{"formula": "(100)-oriented rutile HfO₂ surface", "case": "7.3 Å thick", "xc": "PBE", "calculated band-gap energy [eV]": 3.8, "experimental value": "bulk HfO2 (monoclinic, P21/c): band gap = 5.7 eV"}
{"formula": "(001)-oriented ZnTa₂O₆ surface", "sg": "C2", "case": "5.8 Å thick", "xc": "HSE06@PBE", "calculated band-gap energy [eV]": 5.5, "experimental value": "bulk ZnTa2O6 (Pbcn): band gap = 4.36 eV"}
{"formula": "Ga3AlN3P", "sg": "Cm", "case": "(010) surface, 8.3 Å film", "xc": "HSE06", "calculated band-gap energy [eV]": 2.3}
{"formula": "(100)-oriented Cd₂HgTe₃ surface", "sg": "I4̄m2", "case": "9.4 Å thick", "xc": "HSE06@PBE", "calculated band-gap energy [eV]": 1.6}
{"formula": "(112̄0)-oriented ordered Hg₀.₅Zn₀.₅Se₀.₅Te₀.₅ surface", "sg": "P3m1", "case": "6.5 Å thick", "xc": "HSE03", "calculated band-gap energy [eV]": 2.0}
{"formula": "(112̄0)-oriented hexagonal diamond Si surface", "sg": "P6₃/mmc", "case": "d_slab = 7.6 Å, hydrogen termination", "xc": "LDA", "calculated band-gap energy [eV]": 1.6, "experimental value": "bulk Si (4-layer polytype, P63/mmc): band gap = 1.2 eV (optical transmission)"}
{"formula": "ilmenite CdTiO₃", "xc": "PBEsol", "calculated band-gap energy [eV]": 3.0, "experimental value": "CdTiO3 (R-3): band gap = 4.0 eV (film, 151.04 nm, UV-Vis transmission)"}
{"formula": "(100)-oriented CoPdNi surface", "sg": "I4mm", "case": "6.6 Å thick", "xc": "PBE", "calculated band-gap energy [eV]": 0.0}
{"formula": "FeCoSi2", "sg": "P21", "xc": "PBEsol", "calculated band-gap energy [eV]": 0.0}
{"formula": "TiNiSi", "sg": "P6̄2m", "xc": "r²SCAN", "calculated band-gap energy [eV]": 0.0}
{"formula": "rutile GeO₂", "xc": "HSE06@PBE", "calculated band-gap energy [eV]": 3.0, "experimental value": "optical gap = 5.35 eV (rutile, direct-allowed transition)"}
{"formula": "CdHgS2", "sg": "P3m1", "case": "(11-20) surface, 8.3 Å film", "xc": "PBE", "calculated band-gap energy [eV]": 1.4}